Simulation summary

compound; symmetry; system; measured; functional; remark; result
MgGaAlSe₂Te₂; P1; Bi_Se (site 1 of 2), 1 out of 10; -; r2SCAN+D3(BJ); -; "total magnetic moment per cell 1 Bohr magnetons; maximum spin magnetic moment on a single atom 0.310 Bohr magnetons"
KH3O2; P21/c; Rb substituting for K, 1 in 8; -; optB88-vdW; -; "calculated widest band gap in the vicinity of the Fermi level 4.473 eV; calculated electronic gap between occupied and empty levels 4.473 eV"
chromium rhodium carbide Cr₂Rh₂C; R3̄m; (101̄1) surface plane, 4.7 Å thick layer; -; DFT (PBEsol); -; surface formation energy 2.66 J/m^2
MAX-phase Ti₂GaC; -; vanadium incorporated on the Ga sublattice, 1 out of 8; -; optPBE-vdW; -; "DOS within ~0.4 eV of E_F 0.531 states/eV per atom; spin polarization near the Fermi level 6.61 %; total magnetic moment per cell 2.295 Bohr magnetons; maximum spin magnetic moment on a single atom 1.479 Bohr magnetons"
intermetallic Mg₅Hf₃(110) surface; P4/mmm; 6.6 Å thick layer; -; WC; doubtful: it includes the strain energy of another functional's geometry; surface formation energy 1.36 J/m^2
InGa7Se5S3; P1; Br substituting for S (site 3 of 3), 1 in 6; -; rev-vdW-DF2; doubtful; "total magnetic moment per cell 0.373 Bohr magnetons; maximum spin magnetic moment on a single atom 0.023 Bohr magnetons"
θ-Al2O3; C2/m; Cr substituting for Al (6-fold site), 1 in 12; -; r2SCAN+rVV10; doubtful: differences from other cells or methods may come from unequal k-meshes, smearings or other settings; maximum spin magnetic moment on a single atom 2.556 Bohr magnetons
lanthanum ruthenium indium boride LaRu₂In₂B; P4/mmm; -; -; PET-MAD-S 1.6 (machine-learned potential); -; average volume per atom 18.5 Å^3/atom
intermetallic Ti₂WNi(110) surface; P4/mmm; 4.4 Å thick layer; -; DFT (r2SCAN); -; "average nearest-neighbor distance ⟨d_NN⟩ 2.451 Å; separation of the film's two opposite outermost atomic planes 2.149 Å; shortest interatomic distance 2.414 Å"
cadmium magnesium zinc oxide CdMg₄ZnO₆; Cm; Va_Mg⁰ (site 1 of 4), supercell size: 36 atoms; -; DFT (r2SCAN); -; "total magnetic moment per cell 2 Bohr magnetons; maximum spin magnetic moment on a single atom 0.453 Bohr magnetons"
magnesium boride MgB; R3̄m; Bᵢ⁰, 52-atom simulation cell, B-rich chemical potentials; -; MACE-MPA-0 (machine-learned potential); -; ΔE_f 1.35 eV
In₂GaTe₂Se; I4mm; -; -; DFT (r2SCAN); -; "a-axis length 4.278 Å; lattice parameter c 17.77 Å"
intermetallic BaRh₂Zn₂(100) surface; I4/mmm; 11.2 Å thick layer; -; vdW-DF3-opt2; doubtful; DOS within ~0.2 eV of E_F 0.685 states/eV per atom
lanthanum lead iodide La₂PbI₂; P3̄m1; isolated sheet, 3-layer stack; -; rVV10; -; calculated band-gap energy 0.20 eV
ScHf2Zn9; C2/m; (100) surface, 4.2 Å film; -; DFT (LDA); -; work function φ 3.91 eV
Ag2Sn; P-62m; Pb substituting for Ag (13-fold site), 1 in 18; -; SevenNet-l3i5 (machine-learned potential); -; substitutional energy 0.37 eV
intermetallic Au₄Cu₅Zn(010) surface; C2/m; 7.7 Å thick layer; -; r2SCAN+SOC; doubtful: it includes the strain energy of another functional's geometry; surface formation energy 1.37 J/m^2
MoPt6Ni5; Cmmm; neutral Pt vacancy (next to 2 Mo, 6 Ni and 4 Pt), 36-atom cell, from the pure elements; -; GAM; doubtful: it includes the strain energy of another functional's geometry; ΔE_f 2.22 eV
chromium dibromide(001) surface; P4₂/mnm; 3.7 Å thick layer; -; GW (G0W0 from r2SCAN); -; calculated band-gap energy 2.92 eV
Ra2MgF6; I4/mmm; (100) surface, 6.1 Å film; -; HSE12; doubtful: it includes the strain energy of another functional's geometry; surface formation energy 0.54 J/m^2
barium silver gold antimonide Ba₂AgAuSb₂; P6̄m2; -; -; rVV10; -; DOS within ~0.4 eV of E_F 0.181 states/eV per atom
intermetallic W₄Ru₃Ir; Fmm2; -; -; DFT (PBEsol); -; heat of formation -0.03 eV per atom
intermetallic Zn₄Al; C2/m; -; -; DFT (r2SCAN); -; bulk modulus B 87 GPa
β-platinum(IV) oxide; -; Ga_Pt, 1 out of 8; PtO2 (P-3m1): band gap 1.3 eV (film, optical); hybrid DFT (HSE06); -; "calculated widest band gap in the vicinity of the Fermi level 1.376 eV; calculated electronic gap between occupied and empty levels 0.000 eV; total magnetic moment per cell 1 Bohr magnetons; maximum spin magnetic moment on a single atom 0.082 Bohr magnetons"
intermetallic Fe₂Co₃; -; (0001) thin film, slab thickness ca. 10 Å, Miller indices {111} in the underlying cubic lattice, Mn substitution at the outermost Fe positions; -; PBEsol+SOC; doubtful; net magnetic moment μ 0.38 μB per atom
HfTi2SiO8; Imm2; (100) surface, 9.6 Å film; -; DFT (PBEsol); -; E_vac − E_VBM 7.40 eV
intermetallic PdNi₃In₆(112̄0) surface; P3m1; 8.8 Å thick layer; -; SevenNet-0 (machine-learned potential); -; surface formation energy 0.60 J/m^2
La4AlSn3; Pmm2; Cd substituting for Al, 1 in 4; -; PET-MAD-S 1.6 (machine-learned potential); -; substitutional energy 0.18 eV
Hf3TiS5Se3; Cm; -; -; rVV10; -; hole effective mass (harmonic mean over directions) 0.352 mₑ
intermetallic Pt₅Pd₃(110) surface; P4/mmm; 3.9 Å thick layer; -; optB88-vdW; -; work function φ 5.78 eV
scandium sesquisulfide; Fddd; -; band gap 2.8 eV; MS0; -; calculated band-gap energy 1.67 eV
BeO; P42/mnm; -; "BeO (P63mc): band gap 10.59 eV (ground-state structure, not zinc-blende; at Γ)"; rev-vdW-DF2; -; "calculated widest band gap in the vicinity of the Fermi level 7.302 eV; calculated electronic gap between occupied and empty levels 7.302 eV"